Simulation summary

CHGNet 0.3.0 (machine-learned potential) gives La2MnAlO6 [P4/mmm] an elastic tensor component C44 of 76.19 GPa, a Voigt-Reuss-Hill Poisson ratio ν_VRH of 0.331, a longitudinal sound velocity v_l (polycrystalline) of 6.526 km/s, a polycrystalline shear wave velocity of 3.279 km/s and an elastic Debye temperature θ_D of 482.6 K. DFT (PBE) predicts that BaCd2Sb2 [P-3m1, no. 164] has an elastic tensor component C44 of 10.47 GPa. In the lab, MgO (Fm-3m) shows a C44 of 155 GPa (rocksalt (cubic periclase), single crystal, 300 K, Brillouin light scattering). PBE+D3 gives MgO [Fm-3m] an elastic tensor component C44 of 144.3 GPa. MACE-MPA-0+D3(BJ) (machine-learned potential) gives InScO3 [R-3c] an elastic tensor component C44 of 62.72 GPa, a Voigt-Reuss-Hill Poisson ratio ν_VRH of 0.349, a longitudinal sound velocity v_l (polycrystalline) of 6.103 km/s, a polycrystalline shear wave velocity of 2.940 km/s and an elastic Debye temperature θ_D of 424.4 K.